{"compound": "A15 Nb3Os", "space_group": "Pm-3n", "method": "DFT (r2SCAN)", "ΔE_f [eV/atom]": -0.31}
{"compound": "Ba3Ti3O8", "space_group": "Cmcm", "method": "r²SCAN+rVV10", "shear modulus G [GPa]": 67, "tensile modulus [GPa]": 172}
{"compound": "CsCl-type LaAg", "space_group": "Pm-3m", "method": "DFT (r2SCAN)", "shear modulus G [GPa]": 18, "tensile modulus [GPa]": 48}
{"compound": "MgTi5N6", "space_group": "C2/m", "method": "DFT (r2SCAN)", "magnetic moment per atom [μB/atom]": 0.00}
{"compound": "CrSiS3", "space_group": "R-3", "method": "hybrid DFT (HSE06)", "calculated E_gap [eV]": 2.49}
{"compound": "CaMg2N2", "space_group": "P-3m1", "measured": "band gap = 3.25 eV (powder, optical reflectance)", "method": "hybrid DFT (HSE06)", "calculated E_gap [eV]": 3.30}
{"compound": "Li2NiOF2(001) surface", "space_group": "I4/mmm", "method": "HSE06, as a correction to r²SCAN+rVV10", "IP (HSE06) [eV]": 5.24, "hybrid-functional (HSE06) electron affinity at the most stable facet [eV]": 0.57}
{"compound": "TiPtZn2", "space_group": "Fm-3m", "method": "DFT (LDA)", "shear modulus G [GPa]": 52, "tensile modulus [GPa]": 143}
{"compound": "HgAs2", "space_group": "P-3m1", "method": "r²SCAN+D4", "atomic volume [A^3/atom]": 27.4}
{"compound": "GaCr4Te8", "space_group": "F-43m", "method": "DFT (r2SCAN)", "density [g/cm3]": 5.97, "energy relative to competing phases [meV/atom]": 6, "cohesive energy E_c [eV/atom]": 3.12, "density of states at the Fermi level [per eV per atom]": 0.38}
{"compound": "Ga2Se5", "space_group": "C2/c", "system": "nonmagnetic calculation", "method": "r²SCAN+rVV10", "ΔE_f [eV/atom]": -0.47}
{"compound": "NpRh2Cu", "space_group": "P4/mmm", "method": "DFT (r2SCAN)", "density [g/cm3]": 13.22, "energy relative to competing phases [meV/atom]": -29, "cohesive energy E_c [eV/atom]": 5.28, "density of states at the Fermi level [per eV per atom]": 0.55}
{"compound": "LaRhIn2(112) surface", "space_group": "Cmcm", "method": "DFT (r2SCAN)", "surface energy σ [J m-2]": 0.87}
{"compound": "1T-TiS2", "space_group": "P-3m1", "system": "(0001) surface", "method": "r²SCAN+D4", "surface energy σ [J m-2]": 0.15}
{"compound": "Ag4Ir3V(SO4)8", "space_group": "P-1", "method": "r²SCANh", "remark": "the magnetic order is undecided", "magnetic moment per atom [μB/atom]": 0.04}
{"compound": "La3Ni", "space_group": "Pnma", "system": "(010) surface", "method": "DFT (r2SCAN)", "surface energy σ [J m-2]": 0.79}